DFT results

r²SCAN+rVV10 gives Sn substituting for In (next to 3 As and 1 P) in In4Ga2PAs5 (C2) (1 in 12) a calculated widest gap near the Fermi level of 0.231 eV and a calculated gap between filled and empty levels of 0.000 eV.

r²SCAN predicts that Sn_Sc (site 2 of 4) in ordered Sc0.5In0.25Al0.25N (Pmm2, orthorhombic) (12.5% Sn-doped) has a calculated widest gap near the Fermi level of 1.950 eV and a calculated gap between filled and empty levels of 0.000 eV.

HSE gives a free-standing 2D crystal of BiRhBr6 a calculated widest gap near the Fermi level of 2.825 eV and a calculated gap between filled and empty levels of 2.825 eV.

GGA-PBEsol gives Bi_Ga in corundum-type gallium(III) oxide (site fraction 1/16) a calculated widest gap near the Fermi level of 1.567 eV and a calculated gap between filled and empty levels of 1.567 eV. In the lab, undoped Ga2O3 (α, corundum, R-3c) shows a band gap of 5.1 eV.

r²SCAN+rVV10 predicts that I_Br in RbBrCl2 (R-3m, rhombohedral) (site fraction 1/12) has a calculated widest gap near the Fermi level of 2.384 eV and a calculated gap between filled and empty levels of 2.384 eV.

HSE predicts that Se_Br in Rb2PdI2Br4 (I4/mmm, tetragonal) (site fraction 1/16) has a calculated widest gap near the Fermi level of 0.361 eV and a calculated gap between filled and empty levels of 0.000 eV.

DD-RSH-CAM gives RbMg4P2As (P4/mmm, tetragonal) a calculated widest gap near the Fermi level of 2.111 eV and a calculated gap between filled and empty levels of 2.111 eV.

HSE predicts that W_Ta in Ba2BiTaO6 (R-3, rhombohedral) (site fraction 1/4) has a calculated widest gap near the Fermi level of 1.614 eV, a calculated gap between filled and empty levels of 1.316 eV, a net spin moment of the cell of 1 μB and a largest spin moment on one atom of 0.731 μB. In experiments on Ba2BiTaO6 (R-3), the band gap is 3.2 eV (film, 40 nm, optical absorption).